When a neutral Va(Al) center (site 3 of 5) in monoclinic gallium aluminum phosphide GaAl5P6 [Cm] (36-atom cell) is calculated with r²SCAN, the average outward movement of the atoms coordinating the defect site is 0.010 angstrom and the displacement d_max of the most displaced host atom is 0.035 angstrom.

When the (110) surface of CrMnTe2 [P4/mmm] (11.5 Å film) is calculated with LDA (remark: doubtful: it includes the strain energy of another functional's geometry), the E_surf is 0.6 J m-2.

We ran optB88-vdW on the (10-10) facet of hexagonal close-packed Ru (7.0 Å film) and found that its WF is 5.2 eV. As measured, the (10-10) surface of Ru (P63/mmc) has a work function of 4.6 eV (single crystal, (10-10) face, recommended from several methods).

When monoclinic sodium manganese oxide NaMnO2 [P2/c] is calculated with vdW-DF-cx, the max. atomic spin moment ms is 3.450 μB. When NaMnO2 (C2/m) is measured, the ordered moment is 2.92 μB (for Mn).

When the (001) facet of orthorhombic titanium molybdenum silicide Ti2MoSi6 [C222] (19.6 Å film) is calculated with LDA, the WF is 4.0 eV.

We ran PBE+D3(BJ) on trigonal NbMo2S3Se3 [P3m1] and found that its DOS near EF (about ±0.4 eV) is 0.262 states/eV per atom.

We ran PBE+D3(BJ) on a 2D sheet of orthorhombic cadmium tin oxide CdSn5O6 [Pmm2] (1 layer) and found that its average nearest-neighbor distance ⟨dNN⟩ is 2.189 angstrom, its out-of-plane distance between the outermost atoms is 2.389 angstrom, its unit cell dimension a is 4.200 angstrom and its b is 10.79 angstrom.

When a neutral Va(Y) center in rhombohedral yttrium lutetium oxide YLuO3 [R32] (30-atom cell) is calculated with PBE, the average outward movement of the atoms coordinating the defect site is 0.307 angstrom and the displacement d_max of the most displaced host atom is 0.473 angstrom.

We ran GFN1-xTB (tight binding) on monoclinic GeCSi6 [Pm] and found that its volume is 19 Å^3/atom.

We ran HSE06@PBE on trigonal indium gallium aluminum nitride In2GaAl5N8 [P3m1] and found that its computed largest eigenvalue gap in the neighborhood of the Fermi level is 2.009 eV and its computed highest occupied to lowest unoccupied eigenvalue gap is 2.009 eV.

We ran PBEsol on the (100) facet of orthorhombic indium gallium nitride InGaN2 [Pmn21] (8.4 Å film) and found that its E_vac − E_CBM is 4.7 eV.

We ran MACE-MPA-0 (machine-learned potential) on a neutral Si(Co) center (site 2 of 2) in orthorhombic titanium vanadium cobalt silicide TiVCo2Si2 [Pmn21] (24-atom cell, from the pure elements) and found that its defect formation energy is 0.9 eV.